When EuSn₃ (P4/mmm) is calculated with SevenNet-l3i5 (machine-learned potential), the atomic volume is 27 Å³ per atom.
When Cs₂PdF₆ (Fm-3m) is calculated with r²SCAN, the atomic volume is 20 Å³ per atom. When Cs2PdF6 (Fm-3m) is measured, the volume is 20.25 Å³/atom (diffraction).
We ran GGA-PBEsol on CuZn₃Sn₂ (Pmm2) (+1.5% biaxial strain in the (100) plane) and found that its atomic volume is 19 Å³ per atom.
We ran r²SCAN on disodium hydrogen phosphate (P2₁) and found that its atomic volume is 11 Å³ per atom.
When RuIn₃ (P4₂/mnm) (-1.5% uniaxial strain along [001]) is calculated with GGA-PBEsol, the atomic volume is 22 Å³ per atom.
When TaNbVN₃ (P3m1) (+1.2% biaxial strain in the (0001) plane) is calculated with GGA-PBE, the atomic volume is 10 Å³ per atom.
When tin monosulfide (Pmn2₁) is calculated with r²SCAN+rVV10 (remark: doubtful: it relaxed to a cell whose proportions differ from the given one's by over 8%), the atomic volume is 27 Å³ per atom. As measured, SnS (Pnma) has a volume of 24.19 Å³/atom (diffraction).
We ran optB88-vdW on gallium nitride (Fmm2) (at 1.5 GPa) and found that its atomic volume is 13 Å³ per atom. In the lab, GaN (P63mc) at ambient pressure shows a volume of 11.52 Å³/atom (diffraction).
We ran LDA on HfZrO4 (Cmmm) (at 12 GPa) and found that its atomic volume is 12 Å³ per atom.
We ran r²SCAN on cubic potassium tantalate and found that its atomic volume is 13 Å³ per atom. In experiments on it, the volume is 12.69 Å³/atom (298 K, diffraction).
We ran PBE+D3(BJ) on Mo₂S₃Se (P-3m1) and found that its atomic volume is 18 Å³ per atom.
When scandium aluminate (R3c) is calculated with GGA-PBE, the atomic volume is 10 Å³ per atom. When ScAlO3 (Pnma) is measured, the volume is 9.30 Å³/atom (293 K, diffraction).
We ran revPBE on WP (P-6m2) and found that its atomic volume is 15 Å³ per atom. As measured, WP (Pnma) has a volume of 14.39 Å³/atom (diffraction).
When BaSrZrTiO₆ (Pmm2) is calculated with SevenNet-l3i5 (machine-learned potential), the atomic volume is 14 Å³ per atom.
When B₈N₇P (Cm) (-1.6% uniaxial strain along [100]) is calculated with PET-MAD-S 1.6 (machine-learned potential), the atomic volume is 6 Å³ per atom.
When ZrTa (P-3m1) is calculated with GGA-PBEsol, the atomic volume is 20 Å³ per atom.